{"formula": "Ge4SSe2Te", "sg": "Pm", "xc": "rev-vdW-DF2", "lattice constant a [Å]": 4.460, "lattice constant b [Å]": 3.916, "lattice constant c [Å]": 11.05, "density [g/cm³]": 5.234, "mean distance to the nearest neighbour [Å]": 2.560, "β of the conventional cell [°]": 90.67}
{"formula": "SnSiO4", "sg": "C2", "case": "ε_biax = -3% in the (100) plane", "xc": "GGA-PBE", "lattice constant a [Å]": 5.368, "lattice constant b [Å]": 9.146, "lattice constant c [Å]": 8.733, "density [g/cm³]": 3.266, "mean distance to the nearest neighbour [Å]": 1.705, "shortest distance from Si to its first shell of neighbours [Å]": 1.619}
{"formula": "NiRuCl6", "sg": "C2", "xc": "PBE+D3(BJ)", "lattice constant a [Å]": 5.962, "lattice constant b [Å]": 10.32, "lattice constant c [Å]": 5.964, "density [g/cm³]": 3.562, "mean distance to the nearest neighbour [Å]": 2.332, "β of the conventional cell [°]": 109.0}
{"formula": "Pb3GeSe4", "sg": "P4/mmm", "xc": "r²SCAN", "lattice constant a [Å]": 4.286, "lattice constant c [Å]": 12.14, "density [g/cm³]": 7.518, "mean distance to the nearest neighbour [Å]": 2.946}
{"formula": "Hf4TiSe10", "case": "freestanding sheet", "xc": "GGA-PBEsol", "lattice constant a [Å]": 3.667, "lattice constant b [Å]": 31.72, "mean distance to the nearest neighbour [Å]": 2.616, "height between the outermost atoms [Å]": 3.203}
{"formula": "orthorhombic PtSi", "sg": "Pnma", "case": "-2% biaxial strain in the (001) plane", "xc": "GGA-PBEsol", "lattice constant a [Å]": 5.473, "lattice constant b [Å]": 3.535, "lattice constant c [Å]": 6.034, "density [g/cm³]": 12.70, "mean distance to the nearest neighbour [Å]": 2.412, "shortest distance from Pt to its first shell of neighbours [Å]": 2.412, "measured": "PtSi (Pnma): a = 5.595, b = 3.603, c = 5.932 Å (diffraction, on the paper's own axes); unstrained PtSi (MnP type, Pnma): density = 12.394 g/cm³ (X-ray density)"}
{"formula": "wurtzite BeO", "sg": "P63mc", "case": "-1.5% uniaxial strain along [0001]", "xc": "GGA-PBEsol", "lattice constant a [Å]": 2.703, "lattice constant c [Å]": 4.312, "density [g/cm³]": 3.045, "mean distance to the nearest neighbour [Å]": 1.638, "shortest distance from Be to its first shell of neighbours [Å]": 1.638, "longest distance from Be to its first shell of neighbours [Å]": 1.644, "measured": "unstrained BeO (bromellite (zincite type), P63mc): a = 2.698, c = 4.377 Å (299 K, X-ray diffraction); unstrained BeO (α, P63mc): density = 3.01 g/cm³"}
{"formula": "NaCa2Co3O6", "sg": "Fmmm", "xc": "PBE+U", "lattice constant a [Å]": 8.491, "lattice constant b [Å]": 10.63, "lattice constant c [Å]": 13.04}
{"formula": "LiMg3Gd4Cd4", "sg": "Amm2", "xc": "PBE+U", "lattice constant a [Å]": 9.637, "lattice constant b [Å]": 6.061, "lattice constant c [Å]": 10.27}
{"formula": "Sn2GeSiO8", "sg": "Cmm2", "xc": "GGA-PBEsol", "lattice constant a [Å]": 6.407, "lattice constant b [Å]": 6.422, "lattice constant c [Å]": 6.027, "density [g/cm³]": 6.241, "mean distance to the nearest neighbour [Å]": 1.874}
{"formula": "TlGaSeTe", "sg": "P-6m2", "case": "at 1 GPa", "xc": "PBE+D3(BJ)", "lattice constant a [Å]": 4.057, "lattice constant c [Å]": 16.43, "density [g/cm³]": 6.816, "mean distance to the nearest neighbour [Å]": 2.671, "mean distance from the Tl site to its 4 nearest neighbours [Å]": 2.845}
{"formula": "AuCuNiSn", "sg": "F-43m", "xc": "GGA-PBEsol", "lattice constant a [Å]": 6.231, "density [g/cm³]": 12.03, "mean distance to the nearest neighbour [Å]": 2.698}
{"formula": "hexagonal WO3", "sg": "P6/mmm", "xc": "GGA-PBEsol", "lattice constant a [Å]": 7.403, "lattice constant c [Å]": 3.808, "density [g/cm³]": 6.390, "mean distance to the nearest neighbour [Å]": 1.905, "shortest distance from W to another atom [Å]": 1.904, "measured": "a = 7.298, c = 3.899 Å (diffraction); WO3 (P21/c): density = 7.16 g/cm³ (specific gravity)"}
{"formula": "Fe3SnSi", "sg": "R3m", "case": "-1% biaxial strain in the (0001) plane", "xc": "GGA-PBE", "lattice constant a [Å]": 5.074, "lattice constant c [Å]": 19.07, "density [g/cm³]": 7.363, "mean distance to the nearest neighbour [Å]": 2.469, "shortest distance from Si to its first shell of neighbours [Å]": 2.453, "longest distance from Si to its first shell of neighbours [Å]": 2.544}
{"formula": "LuPtSn", "sg": "P-62m", "case": "ε_biax = +1% in the (0001) plane", "xc": "r²SCAN", "lattice constant a [Å]": 7.480, "lattice constant c [Å]": 3.903, "density [g/cm³]": 12.87, "mean distance to the nearest neighbour [Å]": 2.852, "shortest distance from Lu to its first shell of neighbours [Å]": 3.001, "longest distance from Lu to its first shell of neighbours [Å]": 3.289, "measured": "unstrained LuPtSn (Fe2P type, P-62m): a = 7.382, c = 3.902 Å"}
{"formula": "GeBi4Te7", "sg": "P-3m1", "xc": "rev-vdW-DF2", "lattice constant a [Å]": 4.386, "lattice constant c [Å]": 24.05, "density [g/cm³]": 7.468, "mean distance to the nearest neighbour [Å]": 3.076, "shortest distance from Ge to its first shell of neighbours [Å]": 3.019, "longest distance from Ge to its first shell of neighbours [Å]": 3.019, "measured": "a = 4.36 Å (GeSb4Te7 type, trigonal), density = 7.638 g/cm³ (trigonal, calculated from X-ray cell)"}
{"formula": "Cd2SeTe", "sg": "R3m", "case": "ε_biax = -1% in the (0001) plane", "xc": "GGA-PBE", "lattice constant a [Å]": 4.488, "lattice constant c [Å]": 22.38, "density [g/cm³]": 5.507, "mean distance to the nearest neighbour [Å]": 2.721, "shortest distance from Te to its first shell of neighbours [Å]": 2.812, "longest distance from Te to its first shell of neighbours [Å]": 2.859}
{"formula": "ferrite (Fe)", "xc": "GGA-PBE", "lattice constant a [Å]": 2.829, "density [g/cm³]": 8.195, "mean distance to the nearest neighbour [Å]": 2.450, "shortest distance from Fe to its first shell of neighbours [Å]": 2.450, "longest distance from Fe to its first shell of neighbours [Å]": 2.450, "measured": "a = 2.87 Å (α), density = 7.874 g/cm³ (alpha)"}
{"formula": "Ba2LaCu3O7", "sg": "Pmmm", "case": "ε_biax = +3% in the (001) plane", "xc": "GGA-PBE", "lattice constant a [Å]": 4.030, "lattice constant b [Å]": 4.104, "lattice constant c [Å]": 11.64, "density [g/cm³]": 6.177, "mean distance to the nearest neighbour [Å]": 2.171, "shortest distance from Cu to its first shell of neighbours [Å]": 1.863, "measured": "Ba2LaCu3O7 (La-123 structure, Pmmm): a = 3.923, c = 11.782 Å (X-ray diffraction, on the paper's own axes)"}
{"formula": "rutile VO2", "sg": "P42/mnm", "case": "ε_biax = +1% in the (001) plane", "xc": "GGA-PBEsol", "lattice constant a [Å]": 4.585, "lattice constant c [Å]": 2.787, "density [g/cm³]": 4.701, "mean distance to the nearest neighbour [Å]": 1.908, "shortest distance from O to its first shell of neighbours [Å]": 1.908, "longest distance from O to its first shell of neighbours [Å]": 1.939, "measured": "unstrained VO2 (rutile, P42/mnm): a = 4.53, c = 2.869 Å (tetragonal high-temperature phase); unstrained VO2 (tetragonal, P42/mnm): density = 4.65 g/cm³ (theoretical density)"}
{"formula": "NbWO4", "sg": "Cmmm", "case": "uniaxial strain ε = +0.75% along [100]", "xc": "GGA-PBEsol", "lattice constant a [Å]": 7.035, "lattice constant b [Å]": 7.043, "lattice constant c [Å]": 2.758, "density [g/cm³]": 8.281, "mean distance to the nearest neighbour [Å]": 1.997, "shortest distance from W to its first shell of neighbours [Å]": 1.967}
{"formula": "cubic BAs", "sg": "F-43m", "xc": "GGA-PBE", "lattice constant a [Å]": 4.813, "density [g/cm³]": 5.107, "mean distance to the nearest neighbour [Å]": 2.084, "shortest distance from B to another atom [Å]": 2.084, "measured": "a = 4.776 Å (zincblende, 298 K), density = 5.22 g/cm³ (zincblende, 300 K)"}
{"formula": "Ti3O5", "sg": "C2/m", "case": "ε_biax = +0.5% in the (100) plane", "xc": "r²SCAN", "lattice constant a [Å]": 9.689, "lattice constant b [Å]": 3.850, "lattice constant c [Å]": 9.372, "density [g/cm³]": 4.250, "mean distance to the nearest neighbour [Å]": 1.946, "shortest distance from O to its first shell of neighbours [Å]": 1.881, "measured": "Ti3O5 (C2/m): a = 9.75, c = 9.44 Å (on the paper's own axes); unstrained Ti3O5 (monoclinic, C2/m): density = 4.24 g/cm³ (X-ray density)"}
{"formula": "MgCd4Se5", "sg": "I-4m2", "case": "uniaxial strain ε = +1% along [110]", "xc": "GGA-PBEsol", "lattice constant a [Å]": 4.307, "lattice constant c [Å]": 30.03, "density [g/cm³]": 5.182, "mean distance to the nearest neighbour [Å]": 2.618, "shortest distance from Cd to its first shell of neighbours [Å]": 2.637, "longest distance from Cd to its first shell of neighbours [Å]": 2.640}
{"formula": "HfZrO4", "sg": "P21", "case": "ε_biax = +1.5% in the (010) plane", "xc": "GGA-PBEsol", "lattice constant a [Å]": 5.101, "lattice constant b [Å]": 5.000, "lattice constant c [Å]": 5.310, "density [g/cm³]": 8.183, "mean distance to the nearest neighbour [Å]": 2.070, "shortest distance from Zr to its first shell of neighbours [Å]": 2.052}
{"formula": "Ga3TeS2", "case": "freestanding sheet", "xc": "GGA-PBE", "lattice constant a [Å]": 3.819, "lattice constant b [Å]": 19.65, "mean distance to the nearest neighbour [Å]": 2.426, "height between the outermost atoms [Å]": 5.370, "shortest distance from S to its first shell of neighbours [Å]": 2.367, "longest distance from S to its first shell of neighbours [Å]": 2.410}
{"formula": "InAlPAs", "sg": "P3m1", "case": "ε_biax = +0.5% in the (0001) plane", "xc": "GGA-PBEsol", "lattice constant a [Å]": 4.099, "lattice constant c [Å]": 6.677, "density [g/cm³]": 4.233, "mean distance to the nearest neighbour [Å]": 2.440, "shortest distance from In to its first shell of neighbours [Å]": 2.530, "longest distance from In to its first shell of neighbours [Å]": 2.636}
{"formula": "Al2PAs", "sg": "P3m1", "xc": "GGA-PBEsol", "lattice constant a [Å]": 3.934, "lattice constant c [Å]": 6.462, "density [g/cm³]": 3.065, "mean distance to the nearest neighbour [Å]": 2.395, "shortest distance from As to its first shell of neighbours [Å]": 2.432, "longest distance from As to its first shell of neighbours [Å]": 2.463}
{"formula": "SnPbZrTiO6", "sg": "Imm2", "xc": "GGA-PBEsol", "lattice constant a [Å]": 5.607, "lattice constant b [Å]": 5.662, "lattice constant c [Å]": 8.415, "density [g/cm³]": 6.974, "mean distance to the nearest neighbour [Å]": 2.026}
{"formula": "Ba3Ti3O8", "sg": "C2/m", "case": "uniaxial strain ε = +2% along [100]", "xc": "GGA-PBE", "lattice constant a [Å]": 10.29, "lattice constant b [Å]": 5.659, "lattice constant c [Å]": 7.000, "density [g/cm³]": 5.572, "mean distance to the nearest neighbour [Å]": 2.154, "shortest distance from O to its first shell of neighbours [Å]": 1.903}
{"formula": "CsAgO", "sg": "I4/mmm", "case": "ε_biax = -2% in the (001) plane", "xc": "GGA-PBE", "lattice constant a [Å]": 10.21, "lattice constant c [Å]": 6.389, "density [g/cm³]": 5.122, "mean distance to the nearest neighbour [Å]": 2.365, "shortest distance from O to its first shell of neighbours [Å]": 2.064, "longest distance from O to its first shell of neighbours [Å]": 2.064, "measured": "unstrained CsAgO (I4/mmm): a = 10.243, c = 6.168 Å (diffraction); unstrained CsAgO (KAgO type, I-4): density = 5.1 g/cm³ (directly measured density)"}
{"formula": "GdCu6Zn2In4", "sg": "Immm", "xc": "PBE+U", "lattice constant a [Å]": 5.192, "lattice constant b [Å]": 9.156, "lattice constant c [Å]": 9.266}